Simulation summary

| Compound | Symmetry | Case | Method | Remark | Maximum local spin moment [μB] | measured |
|---|---|---|---|---|---|---|
| KMnS₂(001) surface | C2/c | 7.3 Å film | RPBE+U | - | 4.073 | - |
| CoF₃ (cobalt(III) fluoride) | R3̄c | (101̄0) surface plane, 4.4 Å film | DFT-PBE | not the ground state | 2.931 | - |
| WHfMoReSe₈ | Pmm2 | - | DFT-PBE | doubtful | 0.146 | - |
| alpha-MoCl3 | C2/m | sheet, 1 layer | HSE06@PBE | - | 0.779 | - |
| MgNb2O6 | P-421m | W substituting for Nb (site 1 of 2), 1 in 8 | DFT-PBEsol | doubtful | 0.221 | - |
| CrMn₃Te₄ | P3̄m1 | - | DFT-PBEsol | not the ground state | 3.384 | - |
| MgCr₂O₄ (magnesium chromite) | I4₁/amd | - | DFT (r2SCAN) | - | 2.821 | ordered moment = 1.63 μB (for Cr, neutron powder diffraction) |
| Ba₂ZrTiO₆ | P4mm | neutral oxygen-site vacancy (next to 2 Zr), 40-atom cell | DFT-PBE | - | 0.000 | - |
| MgFeF4 | Cmmm | (100) surface, 6.7 Å film | DFT-PBEsol | - | 3.635 | - |
| K₂NiO₂ | I4/mmm | under -1% of biaxial strain in the (001) plane | r2SCAN+rVV10 | - | 1.292 | - |
| SrTiO3 | Cm | V substituting for Ti, under +0.75% of biaxial strain in the (11-20) plane, 25% V | DFT-PBE | doubtful | 0.822 | - |
| NiPS₃ (nickel thiophosphate) | C2/m | 2D form, 2 layers | r2SCAN+rVV10 | not the ground state | 1.408 | - |
| orthorhombic gadolinium scandate(100) surface | - | 11.5 Å film | hybrid DFT (HSE06) | - | 6.882 | - |
| CuCrS₂ (copper chromium disulfide) | R3m | (112̄0) surface plane, 5.2 Å film | DFT-PBE | - | 3.253 | - |
| MnZnCl4 | - | sheet | DFT-PBE | - | 4.368 | - |
| NiIBr | - | sheet | DFT-PBEsol | - | 1.298 | - |